Crystal	Symmetry	Functional	Remark	Result	expt.
ScInO₃	R3̄, no. 148	r²SCAN	-	upper limit of the phonon spectrum 672 cm^-1; frequency of the uppermost LO branch as q → 0 672 cm^-1; first moment of the normalized phonon density of states 345 cm^-1; Debye characteristic temperature from the first moment of the phonon spectrum 663 K; largest frequency gap in the phonon band structure 0 cm^-1; ZPVE 64.2 meV per atom	-
Zr₂FePtSb₂	I4̄2d, no. 122	r²SCAN	-	upper limit of the phonon spectrum 290 cm^-1; frequency of the uppermost LO branch as q → 0 289 cm^-1; first moment of the normalized phonon density of states 168 cm^-1; Debye characteristic temperature from the first moment of the phonon spectrum 323 K; largest frequency gap in the phonon band structure 0 cm^-1; ZPVE 31.3 meV per atom	-
BaGeV2O8	P-3	r²SCAN	-	upper limit of the phonon spectrum 999 cm^-1; frequency of the uppermost LO branch as q → 0 975 cm^-1; first moment of the normalized phonon density of states 399 cm^-1; Debye characteristic temperature from the first moment of the phonon spectrum 766 K; largest frequency gap in the phonon band structure 246 cm^-1; ZPVE 74.3 meV per atom	-
Yb₃P₆O₆N₈	P3̄, no. 147	r²SCAN	-	upper limit of the phonon spectrum 1265 cm^-1; frequency of the uppermost LO branch as q → 0 1265 cm^-1; first moment of the normalized phonon density of states 526 cm^-1; Debye characteristic temperature from the first moment of the phonon spectrum 1010 K; largest frequency gap in the phonon band structure 38 cm^-1; ZPVE 97.9 meV per atom	-
TaVO₅	P2₁/c, no. 14	r²SCAN	-	upper limit of the phonon spectrum 1070 cm^-1; frequency of the uppermost LO branch as q → 0 1070 cm^-1; first moment of the normalized phonon density of states 387 cm^-1; Debye characteristic temperature from the first moment of the phonon spectrum 743 K; largest frequency gap in the phonon band structure 186 cm^-1; ZPVE 72.0 meV per atom	-
LiLa₄NiO₈	Cmmm, no. 65	r2SCAN+U	-	upper limit of the phonon spectrum 731 cm^-1; frequency of the uppermost LO branch as q → 0 713 cm^-1; first moment of the normalized phonon density of states 296 cm^-1; Debye characteristic temperature from the first moment of the phonon spectrum 568 K; largest frequency gap in the phonon band structure 0 cm^-1; ZPVE 55.1 meV per atom	-
BaGaTeO₆	P3̄1c, no. 163	r²SCAN	may be too low, without LO-TO splitting	upper limit of the phonon spectrum 687 cm^-1	-
SrWF₅	C2/c, no. 15	r2SCAN+U	-	upper limit of the phonon spectrum 588 cm^-1; frequency of the uppermost LO branch as q → 0 587 cm^-1; first moment of the normalized phonon density of states 233 cm^-1; Debye characteristic temperature from the first moment of the phonon spectrum 448 K; largest frequency gap in the phonon band structure 65 cm^-1; ZPVE 43.4 meV per atom	-
LiMg(NH₃)₂(BH₄)₃	P6₃/m, no. 176	r²SCAN	-	upper limit of the phonon spectrum 3521 cm^-1; frequency of the uppermost LO branch as q → 0 3521 cm^-1; first moment of the normalized phonon density of states 1167 cm^-1; Debye characteristic temperature from the first moment of the phonon spectrum 2238 K; largest frequency gap in the phonon band structure 912 cm^-1; ZPVE 217.0 meV per atom	-
CoPdP	P4/nmm	r²SCAN	-	upper limit of the phonon spectrum 449 cm^-1; first moment of the normalized phonon density of states 232 cm^-1; Debye characteristic temperature from the first moment of the phonon spectrum 446 K; largest frequency gap in the phonon band structure 33 cm^-1; ZPVE 43.2 meV per atom; isochoric specific heat capacity (298 K) 0.337 J g⁻¹ K⁻¹	-
RbGaSbH	P3m1, no. 156	r2SCAN+rVV10	-	upper limit of the phonon spectrum 1679 cm^-1; frequency of the uppermost LO branch as q → 0 1677 cm^-1; first moment of the normalized phonon density of states 343 cm^-1; Debye characteristic temperature from the first moment of the phonon spectrum 657 K; largest frequency gap in the phonon band structure 821 cm^-1; ZPVE 63.7 meV per atom	-
Al₂CrS₄	P1̄, no. 2	r²SCAN	-	upper limit of the phonon spectrum 477 cm^-1; frequency of the uppermost LO branch as q → 0 471 cm^-1; first moment of the normalized phonon density of states 253 cm^-1; Debye characteristic temperature from the first moment of the phonon spectrum 485 K; largest frequency gap in the phonon band structure 0 cm^-1; ZPVE 47.0 meV per atom	-
double perovskite Nd₂MgIrO₆	-	r²SCAN	-	upper limit of the phonon spectrum 693 cm^-1; first moment of the normalized phonon density of states 334 cm^-1; Debye characteristic temperature from the first moment of the phonon spectrum 640 K; largest frequency gap in the phonon band structure 36 cm^-1; ZPVE 62.0 meV per atom; isochoric specific heat capacity (298 K) 0.327 J g⁻¹ K⁻¹	-
Ba2OTe	Cmcm	r2SCAN+rVV10	-	upper limit of the phonon spectrum 376 cm^-1; frequency of the uppermost LO branch as q → 0 367 cm^-1; first moment of the normalized phonon density of states 132 cm^-1; Debye characteristic temperature from the first moment of the phonon spectrum 254 K; largest frequency gap in the phonon band structure 44 cm^-1; ZPVE 24.6 meV per atom	Ba2OTe (P4/nmm): Debye temperature = 158 K (calorimetric, T^3 term of heat capacity)
CsTlBr₄	P2₁2₁2₁, no. 19	r2SCAN+rVV10	-	upper limit of the phonon spectrum 210 cm^-1; frequency of the uppermost LO branch as q → 0 210 cm^-1; first moment of the normalized phonon density of states 82 cm^-1; Debye characteristic temperature from the first moment of the phonon spectrum 158 K; largest frequency gap in the phonon band structure 78 cm^-1; ZPVE 15.3 meV per atom	-
Rb₂Zn(H₂P₂O₇)₂·2H₂O	P1̄, no. 2	r²SCAN	-	upper limit of the phonon spectrum 3493 cm^-1; frequency of the uppermost LO branch as q → 0 3493 cm^-1; first moment of the normalized phonon density of states 767 cm^-1; Debye characteristic temperature from the first moment of the phonon spectrum 1471 K; largest frequency gap in the phonon band structure 901 cm^-1; ZPVE 142.6 meV per atom	-
BaNi2Al9	P6/mmm	r²SCAN	-	upper limit of the phonon spectrum 460 cm^-1; first moment of the normalized phonon density of states 226 cm^-1; Debye characteristic temperature from the first moment of the phonon spectrum 433 K; largest frequency gap in the phonon band structure 119 cm^-1; ZPVE 41.9 meV per atom; isochoric specific heat capacity (298 K) 0.539 J g⁻¹ K⁻¹	-
YAl₂Ge₂	P3̄m1, no. 164	r²SCAN	-	upper limit of the phonon spectrum 318 cm^-1; first moment of the normalized phonon density of states 192 cm^-1; Debye characteristic temperature from the first moment of the phonon spectrum 368 K; largest frequency gap in the phonon band structure 45 cm^-1; ZPVE 35.6 meV per atom; isochoric specific heat capacity (298 K) 0.399 J g⁻¹ K⁻¹	-
CaGa	Cmcm	r²SCAN	-	upper limit of the phonon spectrum 214 cm^-1; first moment of the normalized phonon density of states 135 cm^-1; Debye characteristic temperature from the first moment of the phonon spectrum 259 K; largest frequency gap in the phonon band structure 0 cm^-1; ZPVE 25.1 meV per atom; isochoric specific heat capacity (298 K) 0.437 J g⁻¹ K⁻¹	-
Y₃Sb₅O₁₂	I4̄3m, no. 217	r²SCAN	-	upper limit of the phonon spectrum 713 cm^-1; frequency of the uppermost LO branch as q → 0 702 cm^-1; first moment of the normalized phonon density of states 313 cm^-1; Debye characteristic temperature from the first moment of the phonon spectrum 601 K; largest frequency gap in the phonon band structure 17 cm^-1; ZPVE 58.2 meV per atom	-
alpha-NbO2	I41/a	r²SCAN	-	upper limit of the phonon spectrum 778 cm^-1; first moment of the normalized phonon density of states 361 cm^-1; Debye characteristic temperature from the first moment of the phonon spectrum 692 K; largest frequency gap in the phonon band structure 74 cm^-1; ZPVE 67.1 meV per atom; isochoric specific heat capacity (298 K) 0.458 J g⁻¹ K⁻¹	Debye temperature = 596 K (low-temperature phase (distorted rutile), from elastic constants)
KScTeSe	R3m, no. 160	r2SCAN+rVV10	-	upper limit of the phonon spectrum 275 cm^-1; frequency of the uppermost LO branch as q → 0 275 cm^-1; first moment of the normalized phonon density of states 134 cm^-1; Debye characteristic temperature from the first moment of the phonon spectrum 258 K; largest frequency gap in the phonon band structure 0 cm^-1; ZPVE 25.0 meV per atom	-
RbAuBr₃	C2/m, no. 12	r2SCAN+rVV10	-	upper limit of the phonon spectrum 243 cm^-1; frequency of the uppermost LO branch as q → 0 243 cm^-1; first moment of the normalized phonon density of states 89 cm^-1; Debye characteristic temperature from the first moment of the phonon spectrum 171 K; largest frequency gap in the phonon band structure 33 cm^-1; ZPVE 16.6 meV per atom	-
Th2N2Te	I4/mmm	r²SCAN	-	upper limit of the phonon spectrum 661 cm^-1; frequency of the uppermost LO branch as q → 0 612 cm^-1; first moment of the normalized phonon density of states 251 cm^-1; Debye characteristic temperature from the first moment of the phonon spectrum 481 K; largest frequency gap in the phonon band structure 141 cm^-1; ZPVE 46.6 meV per atom	-
Mg₆MnS₈	Fm3̄m, no. 225	r²SCAN	-	upper limit of the phonon spectrum 386 cm^-1; first moment of the normalized phonon density of states 234 cm^-1; Debye characteristic temperature from the first moment of the phonon spectrum 448 K; largest frequency gap in the phonon band structure 0 cm^-1; ZPVE 43.4 meV per atom; isochoric specific heat capacity (298 K) 0.732 J g⁻¹ K⁻¹	-
K₂Zr(NH₂)₆	R3̄c, no. 167	r²SCAN	-	upper limit of the phonon spectrum 3520 cm^-1; frequency of the uppermost LO branch as q → 0 3520 cm^-1; first moment of the normalized phonon density of states 1075 cm^-1; Debye characteristic temperature from the first moment of the phonon spectrum 2062 K; largest frequency gap in the phonon band structure 1804 cm^-1; ZPVE 199.9 meV per atom	-
BaSi(PO₄)₂	C2/m, no. 12	r²SCAN	-	upper limit of the phonon spectrum 1264 cm^-1; frequency of the uppermost LO branch as q → 0 1264 cm^-1; first moment of the normalized phonon density of states 527 cm^-1; Debye characteristic temperature from the first moment of the phonon spectrum 1011 K; largest frequency gap in the phonon band structure 185 cm^-1; ZPVE 98.1 meV per atom	-
Cs₂Mn₃Se₄	Ibam, no. 72	r2SCAN+rVV10	-	upper limit of the phonon spectrum 258 cm^-1; frequency of the uppermost LO branch as q → 0 258 cm^-1; first moment of the normalized phonon density of states 128 cm^-1; Debye characteristic temperature from the first moment of the phonon spectrum 245 K; largest frequency gap in the phonon band structure 0 cm^-1; ZPVE 23.8 meV per atom	-
AgCrF6	P-1	r2SCAN+U	-	upper limit of the phonon spectrum 722 cm^-1; frequency of the uppermost LO branch as q → 0 722 cm^-1; first moment of the normalized phonon density of states 294 cm^-1; Debye characteristic temperature from the first moment of the phonon spectrum 563 K; largest frequency gap in the phonon band structure 26 cm^-1; ZPVE 54.6 meV per atom	-
SrMo₂O₄(AsO₄)₂	P2₁/c, no. 14	r²SCAN	-	upper limit of the phonon spectrum 1001 cm^-1; first moment of the normalized phonon density of states 405 cm^-1; Debye characteristic temperature from the first moment of the phonon spectrum 777 K; largest frequency gap in the phonon band structure 223 cm^-1; ZPVE 75.3 meV per atom; isochoric specific heat capacity (298 K) 0.491 J g⁻¹ K⁻¹	-
KLaSiS₄	P2₁, no. 4	r2SCAN+rVV10	-	upper limit of the phonon spectrum 595 cm^-1; frequency of the uppermost LO branch as q → 0 594 cm^-1; first moment of the normalized phonon density of states 221 cm^-1; Debye characteristic temperature from the first moment of the phonon spectrum 423 K; largest frequency gap in the phonon band structure 105 cm^-1; ZPVE 41.0 meV per atom	-
BaMg2BiSb	P3m1	r2SCAN+rVV10	-	upper limit of the phonon spectrum 262 cm^-1; frequency of the uppermost LO branch as q → 0 256 cm^-1; first moment of the normalized phonon density of states 133 cm^-1; Debye characteristic temperature from the first moment of the phonon spectrum 256 K; largest frequency gap in the phonon band structure 51 cm^-1; ZPVE 24.8 meV per atom	-